Calculations on Li2SiO3 in Cc with r²SCAN yield an E_f of -2.70 eV/atom. In experiments on Li2SiO3 (Cmc21), the formation enthalpy is -1648.1 kJ/mol (298 K).
With GGA-PBE, we obtain for LiLa2TaO6 in P21/c an E_f of -3.12 eV/atom.
With r²SCAN, we obtain for F7 Hf1 Y1 in P21 an E_f of -4.25 eV/atom.
Calculations on Fe1 H3 Y1 in Cmcm with GGA-PBEsol yield an E_f of -0.46 eV/atom.
With r²SCAN, we obtain for Cu1 Rh1 Se2 in R3m an E_f of -0.35 eV/atom.
With GGA-PBE, we obtain for O13 Pb3 Ta4 in R3m an E_f of -2.41 eV/atom.
Calculations on Fe1 Os1 V2 in Fm-3m with r²SCAN yield an E_f of -0.24 eV/atom.
Calculations on Ce1 In4 Pt1 in Cmcm with r²SCAN yield an E_f of -0.65 eV/atom.
With HSE, we obtain for SrCuN in I4/mmm an E_f of -0.42 eV/atom.
With r2SCAN+rVV10, we obtain for MnF2·2H2O in Imm2 an E_f of -1.66 eV/atom.
Calculations on K1 O6 Sb1 W1 in Cmc21 with r²SCAN yield an E_f of -2.00 eV/atom.
Calculations on As1 Te1 Th1 in P4/nmm (no spin) with r2SCAN+rVV10 yield an E_f of -1.37 eV/atom.
Calculations on Tl3O(NO2) in Pm with r²SCAN yield an E_f of -0.51 eV/atom.
Calculations on Cl6 Cs2 Hf1 in Fm-3m with r2SCAN+U yield an E_f of -2.33 eV/atom.
Calculations on InSb in Pmma with r²SCAN yield an E_f of 0.01 eV/atom. Experiment gives InSb (F-43m) a formation enthalpy of -30.5 kJ/mol, or -0.158 eV/atom.
Calculations on scheelite-type EuMoO4 with r²SCAN yield an E_f of -2.77 eV/atom.
Calculations on Ca2Mn2AsBr5 in P-3m1 with r2SCAN+U+rVV10 yield an E_f of -1.64 eV/atom.
With r²SCAN, we obtain for ordered In0.8Ga0.2P in P21 an E_f of -0.40 eV/atom.
Calculations on Be3 S2 Se1 in P3m1 with r²SCAN yield an E_f of -1.11 eV/atom.
Calculations on O4 Rh1 Sb1 in Cmmm with r²SCAN yield an E_f of -1.27 eV/atom.
With r2SCAN+rVV10, we obtain for H1 Li1 O1 in P1 an E_f of -1.62 eV/atom. Measurements on H1 Li1 O1 (P4/nmm) find a formation enthalpy of -484.93 kJ/mol (298.15 K).
Calculations on KHf2AsSe3 in P-1 with r²SCAN yield an E_f of -1.44 eV/atom.
Calculations on Ga1 Li1 O2 in P41212 with r²SCAN yield an E_f of -2.20 eV/atom.
With r2SCANh, we obtain for Cs1 Mo1 Na1 O4 in Pna21 an E_f of -2.22 eV/atom.